Calculated properties

Crystal	Space group	System	lab value	Functional	Theoretical direct gap Eg,dir [eV]
Ba2LaTaO6	C2/m	uniaxially strained by +1% along [100]	-	DFT-LDA	3.635
fluorite-type SiO2	-	-	SiO2 (P42/mnm): optical gap 8.75 eV (single crystal, 290 K, optical absorption threshold)	HSE12	4.065
Mg3Zn2S2Te3	Imm2	-	-	HSE06 hybrid DFT	2.428
Cd6TiO8	Fm-3m	at 2 GPa	-	WC	0.201